DFT results

Within r2SCAN+rVV10, Cu$_{2}$HgSnSe$_{4}$ [Pmn2$_{1}$] (remark: without LO-TO splitting) is found to have a highest-frequency Γ mode without LO–TO splitting of 236 cm⁻¹.
Within r2SCAN+rVV10, α-vanadia (remark: without LO-TO splitting) is found to have a highest-frequency Γ mode without LO–TO splitting of 1036 cm⁻¹. In experiments on V2O5 (Pmmn), the highest zone-centre phonon is 996 cm⁻¹ (layered V2O5 (PDF 41-1426), powder, operando Raman spectroscopy).
Within r2SCAN, VAl$_{10}$ [Fd-3m] (remark: without LO-TO splitting) is found to have a highest-frequency Γ mode without LO–TO splitting of 440 cm⁻¹.
LiSbF$_{4}$ (lithium tetrafluoroantimonate) [P2$_{1}$3] was studied in r2SCAN (remark: without LO-TO splitting), where its highest-frequency Γ mode without LO–TO splitting equals 586 cm⁻¹.
Within r2SCAN, KSeO$_{2}$F (potassium fluoroselenite) [P2$_{1}$/m] (remark: without LO-TO splitting) is found to have a highest-frequency Γ mode without LO–TO splitting of 907 cm⁻¹.
Within r2SCAN, Pd$_{3}$(AsO$_{4}$)$_{2}$ [P-1] (remark: without LO-TO splitting) is found to have a highest-frequency Γ mode without LO–TO splitting of 866 cm⁻¹.
Within r2SCAN, ordered Mg$_{0.5}$Hg$_{0.5}$O [C2/c] (remark: without LO-TO splitting) is found to have a highest-frequency Γ mode without LO–TO splitting of 639 cm⁻¹.
Sr4Al6O12(SO4) [I-43m] was studied in r2SCAN (remark: has imaginary modes; without LO-TO splitting), where its highest-frequency Γ mode without LO–TO splitting equals 1125 cm⁻¹.
CsSbO2 [C2/c] was studied in r2SCAN (remark: without LO-TO splitting), where its highest-frequency Γ mode without LO–TO splitting equals 626 cm⁻¹.
Within r2SCAN+U, Y$_{5}$Mo$_{2}$O$_{12}$ [C2] (remark: has imaginary modes; without LO-TO splitting) is found to have a highest-frequency Γ mode without LO–TO splitting of 795 cm⁻¹.
Within r2SCAN+rVV10, InSe$_{3}$ [P1] (remark: without LO-TO splitting) is found to have a highest-frequency Γ mode without LO–TO splitting of 237 cm⁻¹.
ordered In$_{0.5}$Al$_{0.5}$CrO$_{3}$ [R3] was studied in r2SCAN+U (remark: without LO-TO splitting), where its highest-frequency Γ mode without LO–TO splitting equals 677 cm⁻¹.
Cs2GaH3P4O14 [P21/c] was studied in r2SCAN (remark: has imaginary modes; without LO-TO splitting), where its highest-frequency Γ mode without LO–TO splitting equals 2851 cm⁻¹.
Within r2SCAN, RbInW$_{2}$O$_{8}$ [P-3m1] (remark: has imaginary modes; without LO-TO splitting) is found to have a highest-frequency Γ mode without LO–TO splitting of 1018 cm⁻¹.
Within r2SCAN, Nb9O21(PO4) [I-4] (remark: has imaginary modes; without LO-TO splitting) is found to have a highest-frequency Γ mode without LO–TO splitting of 1083 cm⁻¹.
Sr$_{2}$PtTiO$_{6}$ [P2$_{1}$/c] was studied in r2SCAN (remark: without LO-TO splitting), where its highest-frequency Γ mode without LO–TO splitting equals 800 cm⁻¹.
Sc(NH$_{3}$)Cl$_{3}$ [P-1] was studied in r2SCAN+rVV10 (remark: without LO-TO splitting), where its highest-frequency Γ mode without LO–TO splitting equals 3504 cm⁻¹.
Within r2SCAN, olivine-type lithium zinc bromide (remark: without LO-TO splitting) is found to have a highest-frequency Γ mode without LO–TO splitting of 303 cm⁻¹.
Ta2PdSe2S4 [C2/m] was studied in r2SCAN+rVV10 (remark: without LO-TO splitting), where its highest-frequency Γ mode without LO–TO splitting equals 374 cm⁻¹.
Within r2SCAN, Cu2MgO3 [Pmmn] (remark: without LO-TO splitting) is found to have a highest-frequency Γ mode without LO–TO splitting of 592 cm⁻¹.
Within r2SCAN+U, FeSO$_{3}$ (ferrous sulfite) [R-3] (remark: without LO-TO splitting) is found to have a highest-frequency Γ mode without LO–TO splitting of 981 cm⁻¹.
SrAg$_{2}$SnSe$_{4}$ [I222] was studied in r2SCAN+rVV10 (remark: without LO-TO splitting), where its highest-frequency Γ mode without LO–TO splitting equals 240 cm⁻¹.
Mg$_{2}$VF$_{6}$ [P4$_{2}$/mnm] was studied in r2SCAN+U (remark: without LO-TO splitting), where its highest-frequency Γ mode without LO–TO splitting equals 571 cm⁻¹.
Within r2SCAN+U, MnO(SeO$_{4}$) [C2/c] (remark: without LO-TO splitting) is found to have a highest-frequency Γ mode without LO–TO splitting of 905 cm⁻¹.
BiNbO4 [I41/a] was studied in r2SCAN (remark: without LO-TO splitting), where its highest-frequency Γ mode without LO–TO splitting equals 785 cm⁻¹. Measurements on BiNbO4 (Pnna) find a highest zone-centre phonon of 894 cm⁻¹ (powder, Raman scattering at room temperature).
Ba$_{6}$SnNb$_{4}$O$_{18}$ [R-3m] was studied in r2SCAN (remark: without LO-TO splitting), where its highest-frequency Γ mode without LO–TO splitting equals 849 cm⁻¹.
Y3RuO7 [C2221] was studied in r2SCAN (remark: without LO-TO splitting), where its highest-frequency Γ mode without LO–TO splitting equals 778 cm⁻¹.
Within r2SCAN, Li2(OH)I [Pnma] (remark: without LO-TO splitting) is found to have a highest-frequency Γ mode without LO–TO splitting of 3691 cm⁻¹.
Ba3Ag2Zn2P4 [P-3m1] was studied in r2SCAN+rVV10 (remark: without LO-TO splitting), where its highest-frequency Γ mode without LO–TO splitting equals 297 cm⁻¹.
Within r2SCAN+U, PbMn$_{2}$SnO$_{8}$ [Cmmm] (remark: without LO-TO splitting) is found to have a highest-frequency Γ mode without LO–TO splitting of 751 cm⁻¹.
Within r2SCAN, CsSc(SeO$_{3}$)$_{2}$ [Pnma] (remark: without LO-TO splitting) is found to have a highest-frequency Γ mode without LO–TO splitting of 886 cm⁻¹.
LiSr$_{2}$NH$_{2}$ [Pnma] was studied in r2SCAN (remark: without LO-TO splitting), where its highest-frequency Γ mode without LO–TO splitting equals 875 cm⁻¹.